Calculated properties

tantalum tin platinum sulfide (TaSn2PtS8) (space group #10) | LDA (remark: doubtful: it includes the strain energy of another functional's geometry) | heat of formation -0.72 eV/atom
zinc titanium oxide (ZnTiO3) (space group #62) | rigid-ion Morse (force field) | bulk elastic modulus 168 GPa
ZrPtSSe3 (space group #8) | r2SCAN+D3(BJ) | median photon energy of the optical transitions 3.078 eV
4H-Ge (space group #194), +4.5% shear strain between [11-20] and [1-100] | r2SCANh | theoretical minimum direct band gap 0.464 eV
Ni2In-type BaF2, at 16 GPa | LDA | mh* (harmonic average over directions) 1.763 m0
barium zirconium tin sulfide (Ba2ZrSnS6) (space group #31) | SevenNet-l3i5 (machine-learned potential) | volume 26.6 Å3/atom
layered LiCrO2 (space group R-3m), +1.6% uniaxial strain along [0001] | PBEsol+U (remark: not the ground state) | volume 9.0 Å3/atom; vs measured: unstrained LiCrO2 (R-3m): volume = 8.76 Å³/atom (diffraction)
indium gallium tungsten oxide (InGaWO6) (space group #163) | PBEsol | electron effective mass m* 1.27 m0
paratellurite (TeO2), +3% biaxial strain in the (001) plane, other dimensions held | HSE06+BSE | median photon energy of the optical transitions 5.607 eV
rubidium mercury scandium telluride (RbHg2ScTe4) (space group #23) | evGW@r2SCAN | theoretical minimum direct band gap 3.340 eV
Sc8Si (space group I4/mmm) | HSE06 | theoretical band gap Eg 0.00 eV
vanadium selenide (VSe) (space group #194), +0.8% uniaxial strain along [1-100] | PBEsol+DMFT (remark: not the ground state) | largest screened d-shell local moment in the paramagnetic phase 2.949 μ_B | maximum instantaneous local moment of a d shell 3.098 μ_B